[TM] tetragonal In5Sn3 [P4/mmm, tetragonal] (remark: doubtful): average DOS within approximately ±0.2 eV of the Fermi level = 0.432 states/eV per atom
[hybrid DFT (HSE06)] rhombohedral Bi3SbTe6 [R-3m, rhombohedral]: calculated band-gap energy = 0.7 eV
[hybrid DFT (HSE06)] monoclinic Pd8Sn3 [C2/m, monoclinic], +1.5% [100] uniaxial strain: energy relative to the unstrained structure = 0.268 meV atom⁻¹, stress along the uniaxial loading direction (positive for tension) = 0.372 GPa
[hybrid DFT (HSE06)] trigonal Cd5MgSe4Te2 [P3m1, trigonal], +1.6% [11-20] uniaxial strain: volume per atom = 31 Å³/atom
[DFT (r2SCAN)] Mg3Hg2S4Te [Imm2]: volume per atom = 26 Å³/atom
[SevenNet-0 (machine-learned potential)] cubic LaAg3O4 [Pm-3n, cubic]: polycrystalline longitudinal sound velocity = 4.542 km s⁻¹, transverse wave speed c_T in a polycrystalline solid = 1.972 km s⁻¹, Debye temperature (elastic) = 271.5 K
[MS-B86bl] tetragonal Co4RhAl5 [P4/mmm, tetragonal]: calculated band-gap energy = 0.0 eV
[PET-OMat-S (machine-learned potential)] tetragonal La2Ir3CuAl4 [P-4m2, tetragonal]: stiffness matrix element C44 = 21.13 GPa, VRH Poisson's ratio = 0.449, polycrystalline longitudinal sound velocity = 3.801 km s⁻¹, transverse wave speed c_T in a polycrystalline solid = 1.161 km s⁻¹, Debye temperature (elastic) = 147.3 K
[DFT (PBEsol)] hexagonal Mn3P [P6_322, hexagonal] (remark: not the ground state): average DOS within approximately ±0.2 eV of the Fermi level = 1.065 states/eV per atom, degree of spin polarisation around E_F = 35.37 %, maximum local spin moment = 1.718 μ_B
[rVV10] triclinic C10H12P2O8S2 [P-1, triclinic] (remark: doubtful): CBM effective mass = 2.57 m₀
[DFT (PBEsol)] cubic ZrTiTa12W2 [Fm-3, cubic], +3% [110] uniaxial strain: average DOS within approximately ±0.4 eV of the Fermi level = 1.010 states/eV per atom, energy relative to the unstrained structure = 6.285 meV atom⁻¹, stress along the uniaxial loading direction (positive for tension) = 3.896 GPa
[DFT (PBEsol)] rhombohedral Pb6Si3C [R3m, rhombohedral]: calculated band-gap energy = 0.0 eV
[DFT-LDA] rhombohedral MgHg3S2Se2 [R3m, rhombohedral], +2% biaxial strain parallel to (0001): energy relative to the unstrained structure = 5.966 meV atom⁻¹, direction-averaged in-plane stress σ_ip (positive for tension) = 1.900 GPa
[MS2] tetragonal Nb5Cr [P4/mmm, tetragonal]: average DOS within approximately ±0.2 eV of the Fermi level = 1.275 states/eV per atom
[DFT (PBEsol)] triclinic Mg2MnTeO6 [P1, triclinic], FM configuration (remark: doubtful: the gap is so narrow that the bands may be crossed or inverted): calculated band-gap energy = 0.1 eV
[SevenNet-l3i5 (machine-learned potential)] trigonal SnPb3STe3 [P3m1, trigonal]: softest optical mode frequency at q = 0 (negative if unstable) = -50.76 1/cm
[PET-OMat-S (machine-learned potential)] orthorhombic Cs2Cu2ZrTe4 [C222, orthorhombic]: bulk elastic modulus = 21 GPa
[AM05] trigonal CoNi2Sn3 [P-3m1, trigonal]: volume per atom = 15 Å³/atom
[sX-LDA] rhombohedral RbLaS2 [R-3m, rhombohedral]: calculated band-gap energy = 2.9 eV; vs experiment: RbLaS2 (R-3m): band gap = 3.84 eV (doped, band edge in photoluminescence excitation)
[DFT (PBEsol)] monoclinic KNaNb2O6 [Cm, monoclinic]: softest optical mode frequency at q = 0 (negative if unstable) = 54.70 1/cm, ε_∞ (isotropic average) = 5.505, isotropically averaged refractive index n(λ → ∞) = 2.346; vs experiment: KNaNb2O6 (alloy, Amm2): electronic permittivity = 4.8 (99% dense, 295 K, oscillator fit to infrared reflectivity and THz spectra); Na0.5K0.5NbO3 (alloy, Amm2): refractive index = 2.23 (film, at 670 nm, along c, 298 K, approximate value, waveguide refractometry)
[DFT (r2SCAN)] rhombohedral Pd6In [R-3, rhombohedral]: average DOS within approximately ±0.2 eV of the Fermi level = 0.831 states/eV per atom
[LAK] SrBaNb2O6 [P4/mmm] (remark: doubtful: it includes the strain energy of another functional's geometry): heat of formation = -3.0 eV per atom
[PBEsol+U+D4] tetragonal Zn2SeO [P-4m2, tetragonal]: volume per atom = 16 Å³/atom
[DFT-LDA] monoclinic ordered ScSi0.25Ge0.75 [Cm, monoclinic], Cm ordered phase: calculated band-gap energy = 0.0 eV